First-principles data

HSE06, of the electrons alone, at long wavelengths run on PO₂ [Fdd2] finished: optical birefringence = 0.090, index of refraction = 1.568
r2SCAN run on ordered In₂Ge₀.₅Si₀.₅S₂ [P3m1] finished: conduction-band effective mass = 0.25 m_e
G0W0 with spin-orbit coupling run on Cs₂P₂Se₆ [Immm] finished: theoretical electronic band gap = 2.48 eV
r2SCAN run on ScLaN₂ [R3̄m] finished: density = 5.95 g cm⁻³, E_hull (compound itself excluded from the hull) = 191 meV/atom, cohesive energy of the solid = 6.04 eV per atom
HSE06 run on aluminum oxide [Cmc2₁] finished: theoretical minimum direct energy gap = 6.05 eV, density = 2.57 g cm⁻³, E_hull (compound itself excluded from the hull) = 71 meV/atom; vs experiment: Al2O3 (α (sapphire), R-3c): band gap = 8.8 eV; Al2O3 (α, R-3c): density = 3.97 g/cm³ (theoretical density)
r2SCAN+rVV10 run on Y₃SeI₂ [R3̄m] finished: density = 6.04 g cm⁻³, E_hull (compound itself excluded from the hull) = 200 meV/atom, cohesive energy of the solid = 4.37 eV per atom, total DOS at the Fermi energy = 0.68 per eV per atom
PBE run on YGa [Cmcm] finished: V/N = 24.1 Å³ per atom; vs experiment: volume = 23.79 Å³/atom (diffraction)
r2SCAN run on TlMg₃ [I4/mmm] finished: formation energy = -0.03 eV per atom
r2SCAN run on TlPd2S3 [R-3m] finished: V/N = 22.0 Å³ per atom
r2SCAN+rVV10 run on BaNaAs [F4̄3m] finished: total magnetic moment per atom = 0.00 μB per atom
r2SCAN run on Mg6PdCd2 [P-62m] finished: V/N = 20.3 Å³ per atom
r2SCAN run on SnThPo [I4/mmm] finished: lowest principal value of ρ_e-ph at room temperature from the r2SCAN functional = 20.87 μΩ-cm